Simulation summary

Task: estimate the DFT-LDA result for CrRuCl6 (R3).
Answer: D(E) averaged from about 0.2 eV below to about 0.2 eV above EF 0.808 states/eV per atom, spin polarization around the Fermi energy 92.13 % and maximum local spin moment 2.551 Bohr magnetons

Task: estimate the GGA-PBE result for Mo6IrAu (Pm-3) (+1% biaxial strain in the (110) plane).
Answer: D(E) averaged from about 0.2 eV below to about 0.2 eV above EF 1.078 states/eV per atom, elastic strain energy 2.890 meV atom⁻¹ and ⟨σ∥⟩ (tension positive) 2.990 GPa

Task: estimate the r²SCAN result for HfTa2Nb2C5 (No. 8) (under biaxial strain of +1.6% in the (001) plane, other dimensions fixed).
Answer: D(E) averaged from about 0.2 eV below to about 0.2 eV above EF 0.312 states/eV per atom

Q: What does PBE+D3(BJ) give for Ag3AuCu2Sn2 (No. 38) ((001) biaxial strain, ε = -0.75%)?
A: The D(E) averaged from about 0.2 eV below to about 0.2 eV above EF is 0.265 states/eV per atom.

Task: estimate the r²SCAN result for Ni4GePt (No. 187) (in the unit cell of Ni4GeSi).
Answer: D(E) averaged from about 0.2 eV below to about 0.2 eV above EF 1.006 states/eV per atom

Q: What does DFT-LDA give for IrNiSi2 (Pmn21) (+1.5% shear strain between [100] and [001])?
A: The D(E) averaged from about 0.2 eV below to about 0.2 eV above EF is 0.180 states/eV per atom, the elastic strain energy is 1.128 meV atom⁻¹ and the shear component of the stress tensor is 1.865 GPa.

Task: estimate the GGA-PBEsol result for rammelsbergite (nickel diarsenide) ((001) biaxial strain, ε = +1.6%).
Answer: D(E) averaged from about 0.2 eV below to about 0.2 eV above EF 0.414 states/eV per atom, elastic strain energy 4.956 meV atom⁻¹ and ⟨σ∥⟩ (tension positive) 3.095 GPa

Task: estimate the GGA-PBE result for BaCaCu2O4 (Amm2).
Answer: D(E) averaged from about 0.2 eV below to about 0.2 eV above EF 0.191 states/eV per atom

Q: What does GGA-PBE give for BaAs2 (No. 191)?
A: The D(E) averaged from about 0.2 eV below to about 0.2 eV above EF is 0.487 states/eV per atom.

Task: estimate the GGA-PBE result for a two-dimensional crystal of niobium(IV) sulfide (NbS2) (in the unit cell of VS2).
Answer: D(E) averaged from about 0.2 eV below to about 0.2 eV above EF 0.807 states/eV per atom

Task: estimate the AM05 result for Ca2LaTaN4 (I-4m2) (remark: doubtful).
Answer: D(E) averaged from about 0.2 eV below to about 0.2 eV above EF 0.048 states/eV per atom

Task: estimate the LAK result for NiIn2SnO6 (No. 187).
Answer: D(E) averaged from about 0.2 eV below to about 0.2 eV above EF 0.142 states/eV per atom

Q: What does r²SCAN give for GaCoO3 (Pm-3m)?
A: The D(E) averaged from about 0.2 eV below to about 0.2 eV above EF is 0.627 states/eV per atom and the spin polarization around the Fermi energy is -65.59 %.

Q: What does GGA-PBEsol give for SrMgCuSb2 (No. 156)?
A: The D(E) averaged from about 0.2 eV below to about 0.2 eV above EF is 0.445 states/eV per atom.

Task: estimate the GGA-PBEsol result for LaPd2Al3 (P6/mmm).
Answer: D(E) averaged from about 0.2 eV below to about 0.2 eV above EF 0.468 states/eV per atom, G_VRH 57.82 GPa, E_Hill 148.6 GPa, C11 180.5 GPa, C12 68.27 GPa and C13 83.00 GPa

Experimentally, Rh3Pb2Se2 (R-3m) has a melting point of 1121 K (powder, DTA peak in sealed silica ampoule).
Task: estimate the r²SCAN result for shandite-type Rh3Pb2Se2.
Answer: D(E) averaged from about 0.2 eV below to about 0.2 eV above EF 0.432 states/eV per atom and Tm 1119 K

Task: estimate the PW91+SOC result for antifluorite dicopper telluride (remark: doubtful).
Answer: D(E) averaged from about 0.2 eV below to about 0.2 eV above EF 0.051 states/eV per atom

Task: estimate the GGA-PBE result for Ta2VN3 (No. 174) ((0001) biaxial strain, ε = -0.75%) (remark: doubtful).
Answer: D(E) averaged from about 0.2 eV below to about 0.2 eV above EF 0.192 states/eV per atom

Task: estimate the GGA-PBE result for ordered Ti0.8Zr0.2N (No. 166) (at a pressure of 6 GPa).
Answer: D(E) averaged from about 0.2 eV below to about 0.2 eV above EF 0.398 states/eV per atom

Task: estimate the MS2 result for HfNbCr2Mo4 (No. 123) (ε_[001] = +2%, uniaxial) (remark: doubtful: the average over energy may be far from the value at the Fermi level itself, and can even change the other way).
Answer: D(E) averaged from about 0.2 eV below to about 0.2 eV above EF 0.742 states/eV per atom

Task: estimate the GGA-PBEsol result for Au2SiCO (No. 38) (remark: doubtful).
Answer: D(E) averaged from about 0.2 eV below to about 0.2 eV above EF 0.263 states/eV per atom

Q: What does DFT-LDA give for ordered Cd0.5Hg0.5O (No. 123) (uniaxially strained by +2.25% along [100], zero transverse strain)?
A: The D(E) averaged from about 0.2 eV below to about 0.2 eV above EF is 0.164 states/eV per atom and the mean magnitude of the group velocity on the Fermi surface is 3.607 10⁵ m/s.

In experiments on Cu (ccp, Fm-3m) at ambient pressure, the melting point is 1083 °C.
Q: What does GGA-PBEsol give for Cu (Fm-3m) (at 5 GPa)?
A: The D(E) averaged from about 0.2 eV below to about 0.2 eV above EF is 0.291 states/eV per atom, the mean magnitude of the group velocity on the Fermi surface is 11.07 10⁵ m/s and the Tm is 1606 K.

Task: estimate the r²SCAN result for PdNiSi2 (No. 11).
Answer: D(E) averaged from about 0.2 eV below to about 0.2 eV above EF 0.289 states/eV per atom